Simulation summary

In the lab, CsAsSe2 (Pbca) shows a volume of 34.04 Å³/atom (diffraction). the learned potential PET-MAD, at its own relaxed structure and not DFT's predicts that CsAsSe₂ in C2/m, no. 12 has an equilibrium volume predicted by a machine-learned interatomic potential of 36.49 Å³/atom, a MLIP formation energy (MLIP-relaxed structures) of -0.739 eV atom⁻¹ and a ΔE_MLIP vs. competing phases (all phases MLIP-relaxed) of 23 meV/atom.
DFT (r2SCAN) gives Ba₂SmTaO₆ in R3̄, no. 148 a high-frequency dielectric constant of 4.31, a wavenumber of the lowest optical phonon at the Γ point of 21 cm-1, a wavenumber of the highest vibrational mode at the Brillouin zone center with TO–LO splitting of 807 cm-1 and an average frequency ω_avg of the polar lattice vibrations of 118 cm-1.
r2SCAN+rVV10 predicts that Ca₂NBr in R3̄m, no. 166 has a density ρ of 3.60 g/cm³, a formation energy with respect to competing phases of -136 meV/atom and a cohesive energy of 4.36 eV atom⁻¹.
DFT (r2SCAN) predicts that Y₂TcRuSi₂ in Pmn2₁, no. 31 (remark: the magnetic order is undecided) has a net magnetization of 0.00 μ_B/atom.
r2SCAN+rVV10 gives NaLaBiSb in P4/nmm, no. 129 a ΔH_f of -0.90 eV atom⁻¹.
r2SCAN+rVV10 with independent particles and HSE06's gap gives GeSe in Cmc21 an independent-particle electronic dielectric constant of 12.40, a polarization-dependent absorption edge shift of 0.11 eV, a theoretical maximum solar cell efficiency for a film 30 nm thick of 10.9 % and an absorption coefficient at 589 nm of 10.50 per μm.
Experiment gives VO(PO4) (Pnma) a volume of 11.87 Å³/atom (diffraction). DFT (r2SCAN) gives beta-VO(PO₄) a cell volume per atom of 11.8 Å³/atom.
DFT (PBEsol) predicts that shandite-type Ni₃Sn₂S₂ in R3̄m, no. 166 has an e-ph-limited resistivity at 300 K, minimised over current direction of 33.94 uOhm cm, a ratio of the resistivity along the least conductive direction to that along the most conductive of 2.29, a resistivity due to phonon scattering at 77 K, calculated with Ziman's formula of 7.07 uOhm cm, a phonon-limited TCR at 300 K of 0.36 % per K, a Drude transport lifetime τ_tr at T = 300 K of 11.8 fs and a plasma frequency (PBEsol) of 3.16 eV.
r2SCAN+rVV10 predicts that ZnSnSb2 in I-42d has a ΔH_f of -0.08 eV atom⁻¹.
r2SCAN+rVV10 predicts that BiSbO3 in C2 has a net magnetization of 0.00 μ_B/atom.
hybrid DFT (HSE06) gives Cs2HgO2 in I4/mmm a computed minimum direct band gap of 3.64 eV.
hybrid DFT (HSE06) gives K2BaMgAs2 in Pmc21 a computed minimum direct band gap of 1.14 eV.
DFT (r2SCAN) gives CaAu₄Cd₂ in I4/mmm, no. 139 a ΔH_f of -0.49 eV atom⁻¹.
DFT (r2SCAN) predicts that Sc₂WO₆ in Pbcn, no. 60 (remark: without LO-TO splitting) has a highest phonon wavenumber at q = 0 (without LO–TO splitting) of 854 cm-1.
hybrid DFT (HSE06) gives KGeF₅ in P2₁2₁2₁, no. 19 a computed band gap E_g of 7.92 eV.
a relaxation time of 10 fs in r2SCAN with spin-orbit coupling gives CuCl in I4₁/amd, no. 141 (temperature: 600, doping: 21) a (S²σ)_max for electron doping (CRTA, τ = 10 fs, T = 600 K) of 6.2 μW/(cm K²) and a p-type PF_max (600 K, τ = 10 fs) of 17.4 μW/(cm K²).
DFT (LDA) gives TaMoRe₂ in Fm3̄m, no. 225 a TDDFT absorption depth at 30.4 nm of 8.3 nm, a TDDFT absorption depth at 58.4 nm of 5.3 nm, a 30.4 nm reflectivity calculated with time-dependent DFT of 2.06 % and a 58.4 nm reflectivity calculated with time-dependent DFT of 44.3 %.
In experiments on AgAlS2 (chalcopyrite, I-42d), the density is 3.94 g/cm³. DFT (r2SCAN) gives AgAlS₂ in P3m1, no. 156 a density ρ of 4.50 g/cm³, a formation energy with respect to competing phases of 74 meV/atom and a cohesive energy of 3.93 eV atom⁻¹.
DFT (r2SCAN) gives 24R-SiC a net magnetization of 0.00 μ_B/atom.
DFT (r2SCAN) gives CsAuF4 in I-4m2 (remark: without LO-TO splitting) a highest phonon wavenumber at q = 0 (without LO–TO splitting) of 590 cm-1.
DFT (r2SCAN) gives Pb(HCO₂)₂ in Fmm2, no. 42 a net magnetization of 0.00 μ_B/atom.
hybrid DFT (HSE06) predicts that CsCuH₂ in C2/c, no. 15 has a computed band gap E_g of 2.32 eV.
DFT (r2SCAN) gives AgInGeSe₄ in I4̄, no. 82 (remark: without LO-TO splitting) a highest phonon wavenumber at q = 0 (without LO–TO splitting) of 276 cm-1.
DFT (r2SCAN) predicts that SmThN₂Br in P2/m, no. 10 has a density ρ of 7.74 g/cm³ and a formation energy with respect to competing phases of -2 meV/atom.
a learned potential, quasi-harmonic to first order, on a structure that the potential relaxed and DFT didn't predicts that Gd₂Ni₃B₆ in Cmmm, no. 65 has a coefficient of linear thermal expansion parallel to c at 300 K (machine learning force field) of 12.3 10⁻⁶/K.
r2SCAN+rVV10 gives AgSbP₂Se₆ in P2₁, no. 4 a ΔH_f of -0.17 eV atom⁻¹.
DFT (r2SCAN) gives TlLaSe2 in R-3m a high-frequency dielectric constant of 6.90, a wavenumber of the lowest optical phonon at the Γ point of 40 cm-1 and a maximum phonon frequency ω_max of 188 cm-1.
As measured, NaBF4 (Cmcm) has a formation enthalpy of -1844.7 kJ/mol (298 K). r2SCAN+rVV10 gives NaBF₄ in P6₂22, no. 180 a ΔH_f of -3.19 eV atom⁻¹.
DFT (r2SCAN) gives TiMoTc₂ in Fm3̄m, no. 225 a net magnetization of 0.00 μ_B/atom.
r2SCAN+rVV10 predicts that ordered In₀.₂₅Al₀.₇₅P in R3m, no. 160 has a ΔH_f of -0.61 eV atom⁻¹.
optB86b-vdW gives AcBiTe in I4/mmm, no. 139 a net magnetization of 0.00 μ_B/atom.
Experimentally, AlWO4 (C2/m) has a volume of 9.78 Å³/atom (diffraction). DFT (r2SCAN) gives AlWO₄ in Immm, no. 71 a cell volume per atom of 9.9 Å³/atom.